- B5C2 [P21/c, #14]: hybrid DFT (HSE06) calculated direct band gap 3.67 eV
- Zn2NiO3 [P-3m1, #164]: HSEsol calculated direct band gap 3.09 eV, D_calc 7.11 g/cm³, energy relative to the most stable decomposition products 80 meV per atom
- InGa2AlO6 [P21/c, #14]: DFT (r2SCAN) calculated direct band gap 2.89 eV
- Cs7(CN)Br6 [P1, #1]: DFT (r2SCAN) calculated direct band gap 5.27 eV
- ZnAuF3 [P31m, #157]: DFT (r2SCAN) calculated direct band gap 1.07 eV
- Ga6AlAs7 [R3m, #160]: hybrid DFT (HSE06) calculated direct band gap 1.46 eV
- pseudowollastonite-type BaGeO3 [C2/c]: hybrid DFT (HSE06) calculated direct band gap 5.47 eV, D_calc 4.67 g/cm³, energy relative to the most stable decomposition products -57 meV per atom; vs experiment: BaGeO3 (hexagonal): density 4.73 g/cm³
- Cr2Si5O12 [P1]: r²SCAN+U calculated direct band gap 2.89 eV
- scheelite-type LuVO4 [I41/a]: DFT (r2SCAN) calculated direct band gap 2.94 eV; vs experiment: LuVO4 (I41/amd): band gap 3.79 eV (normal-incidence reflectance maximum)
- Ba2Sr3(BO3)3Cl [Pnma, #62]: DFT (r2SCAN) calculated direct band gap 4.54 eV
- AuGaZrO4 [C2/c, #15]: DFT (r2SCAN) calculated direct band gap 1.58 eV
- AlVBO4 [P4122, #91]: r²SCAN+U calculated direct band gap 2.79 eV